Calculated properties

Q: What does r2SCAN+rVV10 give for CdZn4Se5 (I-4)?
A: The mean atomic volume is 23.5 Å³/atom.

Task: estimate the r2SCAN+U+rVV10 result for MnGe2I6 (P-31m).
Answer: mean atomic volume 35.0 Å³/atom

Task: estimate the HSEsol result for Ga2BiP (#122).
Answer: mean atomic volume 24.6 Å³/atom

Task: estimate the r2SCAN+rVV10 result for ErSb24As7S48 (#8).
Answer: mean atomic volume 24.1 Å³/atom

Q: What does DFT-r2SCAN give for Ca5Al2Si3O14 (#1)?
A: The mean atomic volume is 13.5 Å³/atom.

Q: What does DFT-r2SCAN give for TbTh31 (#221)?
A: The mean atomic volume is 32.2 Å³/atom.

Task: estimate the DFT-HSE06 result for tetragonal CaSiO3 perovskite (#140).
Answer: mean atomic volume 9.1 Å³/atom
Experimentally, CaSiO3 (P-1) has a volume of 13.26 Å³/atom (diffraction).

Q: What does DFT (LDA) give for AgZn2InS4 (I-42m)?
A: The mean atomic volume is 20.7 Å³/atom.